Calculated properties

Within TPSS, B2 ZrZn (remark: doubtful: it includes the strain energy of another functional's geometry) is found to have a formation enthalpy of -0.30 eV atom⁻¹.
orthorhombic Nb$_{2}$TaSi$_{6}$ [I2$_{1}$2$_{1}$2$_{1}$, orthorhombic] (I212121 order with 67% unlike pairs) was studied in PET-MAD-S 1.6 (machine-learned potential), where its formation enthalpy equals -0.51 eV atom⁻¹.
Within SevenNet-l3i5 (machine-learned potential), Y6Ga3O2 [I4/mmm] is found to have a lowest optical-branch frequency at the BZ center (negative for an imaginary mode) of 43.59 cm⁻¹.
orthorhombic CoAg$_{2}$Mo [Cmcm, orthorhombic] was studied in vdW-DF3-opt2, where its DOS near E$_{F}$ (about ±0.2 eV) equals 1.113 states/eV per atom.
Within PET-MAD-S 1.6 (machine-learned potential), monoclinic Sn$_{3}$Zn$_{3}$Se$_{2}$Te$_{4}$ [C2/m, monoclinic] (remark: doubtful: it relaxed to a cell whose proportions differ from the given one's by over 8%; without LO-TO splitting) is found to have a highest Γ-point phonon frequency of 185 cm⁻¹.
PtCo5 [P-62m] was studied in DFT (PBEsol), where its DOS near E$_{F}$ (about ±0.2 eV) equals 0.813 states/eV per atom, its electron spin polarization in an energy window around E$_{F}$ equals -63.29 %, its largest local magnetic moment (spin contribution) equals 1.686 Bohr magnetons, its orbital magnetic moment of the most magnetic element equals 0.067 Bohr magnetons, its G$_{VRH}$ equals 113.8 GPa and its aggregate Young's modulus Y (VRH) equals 296.3 GPa.
orthorhombic strontium scandate [Ama2, orthorhombic] was studied in HSE06+BSE, where its binding energy of the first direct exciton equals 0.715 eV and its real part of the complex refractive index at 589 nm with excitonic effects equals 1.883.
Within DFT-LDA, tetragonal GaAuSe$_{2}$ [P4$_{2}$/m, tetragonal] (remark: doubtful: it relaxed to a cell whose proportions differ from the given one's by over 8%) is found to have a median optical transition energy of 4.668 eV.
Within PET-OMat-S (machine-learned potential), tetragonal copper dialuminide [I4/mmm, tetragonal] is found to have a mean atomic volume of 14.5 Å^3/atom. When CuAl2 (I4/mcm) is measured, the volume is 14.96 Å³/atom (diffraction).
Within DFT (r2SCAN), monoclinic Sn$_{3}$Pb$_{2}$O$_{8}$ [C2/m, monoclinic] is found to have a mean atomic volume of 15.7 Å^3/atom.
rhombohedral Sr$_{2}$AsI [R-3m, rhombohedral] was studied in RS-DDH, where its calculated VBM–CBM gap equals 2.59 eV.
Hf3S4Te2 [P3m1] was studied in rev-vdW-DF2, where its formation enthalpy equals -1.41 eV atom⁻¹.